First-principles data

Q: What does DFT (LDA) give for Ni7Mo (Fm-3m)?
A: The electronic density of states near the Fermi level (within about 0.4 eV) is 1.484 states/eV per atom and the largest local spin magnetic moment μ_spin is 0.000 μ_B.

Task: estimate the DFT (PBEsol) result for the Gd(Ra) defect in NbVRa2O6 (I4/mmm) (1 out of 6) (remark: not the ground state; doubtful).
Answer: electronic density of states near the Fermi level (within about 0.4 eV) 0.531 states/eV per atom and net μ_spin per cell 12.53 μ_B

Q: What does r²SCAN+SOC give for the ZnLa2Si(010) surface (P2_1/m) (film 4.1 angstroms in thickness)?
A: The electronic density of states near the Fermi level (within about 0.2 eV) is 0.872 states/eV per atom.

Q: What does DFT (r2SCAN) give for the Cd(Sc) defect (next to 2 In, 2 Mg and 8 Sc) in InSc6Mg (P4/mmm) (1 out of 24)?
A: The substitutional energy is -0.37 eV.

Q: What does DFT (PBEsol) give for the Pb(As) defect in CuPd7As2 (I4/mmm) (1 out of 6) (remark: doubtful: it relaxed to a cell whose proportions differ from the given one's by over 8%)?
A: The electronic density of states near the Fermi level (within about 0.4 eV) is 0.494 states/eV per atom.

Experimentally, NaBH4 (P42/nmc) has a = 4.332, c = 5.869 Å (10 K, neutron powder diffraction).
Task: estimate the DFT (r2SCAN) result for tetragonal NaBH4 (P4_2/nmc).
Answer: unit cell dimension a 4.270 angstrom and c lattice constant 5.777 angstrom

Q: What does DFT (PBEsol) give for HfNb2C3 (P-3m1)?
A: The electronic density of states near the Fermi level (within about 0.2 eV) is 0.288 states/eV per atom, the Hill shear modulus is 214.5 GPa, the Young's modulus (Voigt–Reuss–Hill average) is 518.1 GPa, the elastic tensor component C11 is 568.0 GPa, the elastic tensor component C12 is 136.2 GPa and the elastic tensor component C13 is 178.2 GPa.

Q: What does SOGGA give for Ni substituting for Co (11-fold site) in CaCo6As4 (P-6m2) (1 in 18)?
A: The electronic density of states near the Fermi level (within about 0.4 eV) is 0.673 states/eV per atom.

Task: estimate the DFT (PBEsol) result for Ir2Ta (I4_1/amd).
Answer: lowest ω_opt(Γ) (< 0 if imaginary) 53.17 1/cm

Task: estimate the r²SCAN+SOC result for the V(Pt)⁰ defect (site 4 of 4) in Cu2AuPt9 (P4/mmm) (48-atom cell, chemical potentials of the pure elements) (remark: doubtful: it includes the strain energy of another functional's geometry).
Answer: ΔEf 1.12 eV

Q: What does r²SCAN+rVV10 give for the CoTeO3(001) surface (Pnma) (film 10.5 angstroms in thickness) (remark: not the ground state)?
A: The conduction band minimum below the vacuum level is 3.74 eV.

Q: What does HSE06+D3(BJ) give for the Se(Te) defect (site 1 of 4) in PdPt5Te12 (C2/m) (1 out of 24)?
A: The electronic density of states near the Fermi level (within about 0.4 eV) is 0.287 states/eV per atom.

Q: What does hybrid DFT (HSE06) give for Ga2MgPt2 (Cm)?
A: The volume is 16.9 Å³ per atom.

Task: estimate the DFT (r2SCAN) result for the Al(Pt)⁰ defect in Al4Ni3Pt (I4/mmm) (32-atom cell, chemical potentials of the pure elements).
Answer: ΔEf 2.39 eV

Task: estimate the DFT (PBEsol) result for the Cr3Zn2O8(100) surface (C2/m) (film 4.7 angstroms in thickness).
Answer: net magnetic moment μ 0.46 μ_B/atom

Experimentally, undoped AlCuS2 (chalcopyrite, I-42d) has a band gap of 3.5 eV.
Task: estimate the HSE03 result for the Bi(Cu) defect in chalcopyrite AlCuS2 (I-42d) (1 out of 8).
Answer: calculated largest spacing between adjacent energy levels near the Fermi level 1.183 eV and calculated E_gap (HOMO-LUMO) 1.183 eV

Q: What does hybrid DFT (HSE06) give for Nb4TaIr11 (Ama2) (far pair)?
A: The electronic density of states near the Fermi level (within about 0.4 eV) is 0.345 states/eV per atom.

Q: What does TM give for the WYN3(001) surface (C2/c) (film 5.8 angstroms in thickness)?
A: The conduction band minimum below the vacuum level is 3.43 eV.

Task: estimate the DFT (r2SCAN) result for the Ta(Ti)⁰ defect in TaTiHf2N (P4/mmm) (30-site supercell).
Answer: average outward breathing displacement of the defect's nearest neighbours 0.049 angstrom and maximum host-atom displacement 0.049 angstrom

Q: What does DFT (r2SCAN) give for Rh2CuAl8 (C2/m)?
A: The electronic density of states near the Fermi level (within about 0.4 eV) is 0.275 states/eV per atom.

Task: estimate the vdW-DF-C09 result for TaTlCsCl6 (P3m1) (remark: doubtful: the cell and its end members may not have kept one structure).
Answer: energy relative to the composition-weighted average of Cs2TaCl6 and Tl2TaCl6 in their P-3m1 forms 3.584 meV per atom

Task: estimate the DFT (PBEsol) result for the (0001) surface of Pt6Ga8Si (R-3) (10.5 Å film).
Answer: surface energy σ 1.23 J/m2

Q: What does hybrid DFT (HSE06) give for the Ga2NiRh3(11-20) surface (P-3m1) (film 4.2 angstroms in thickness)?
A: The calculated bandgap is 0.00 eV.

Task: estimate the DFT (PBEsol) result for the Au(Ag)⁰ defect in ZnAgAu4Mg2 (P4/mmm) (32-site supercell).
Answer: electronic density of states near the Fermi level (within about 0.4 eV) 0.271 states/eV per atom